Calculated properties

Task: estimate the DFT-PBEsol result for beta-germanium(IV) nitride (uniaxial ε_[11̄00] = +2.25%, ε⊥ = 0).
Answer: electron band mass 0.23 m₀

Task: estimate the DFT (LDA) result for ordered Hf₀.₅Zr₀.₂₅Ti₀.₂₅O₂ (Pmm2, No. 25) (pressure: 4.5 GPa).
Answer: cell volume per atom 10 Å³ per atom

Q: What does DFT-PBEsol give for cubic germanium monotelluride (pressure: 4 GPa)?
A: The cell volume per atom is 24 Å³ per atom.
When GeTe (Fm-3m) at ambient pressure is measured, the volume is 27.27 Å³/atom (diffraction).

Q: What does SevenNet-0 (machine-learned potential) give for cubic magnesium germanide?
A: The cell volume per atom is 22 Å³ per atom.

Q: What does PET-MAD-S 1.6 (machine-learned potential) give for W₂AlN₃ (Immm, No. 71) (pressure: 8 GPa)?
A: The cell volume per atom is 9 Å³ per atom.

Q: What does PBE+D3(BJ) give for zirconium ditelluride (P3̄m1, No. 164) (with the lattice vectors of IrTe₂)?
A: The bulk resistivity × MFP, basal plane is 21.07 10⁻¹⁶ Ω m² and the product of resistivity and electron mean free path along the c direction is 41.58 10⁻¹⁶ Ω m².

Task: estimate the MACE-MPA-0 (machine-learned potential) result for Ca₂ZnO₂Cl₂ (I4/mmm, No. 139).
Answer: K0 64 GPa

Task: estimate the PBE0@PBE result for SiO2 (P6422) (-3.6% biaxial strain in the (11-20) plane).
Answer: theoretical E_gap 8.2 eV
Measurements on unstrained SiO2 (phase not stated) find a band gap of 9.0 eV (300 K).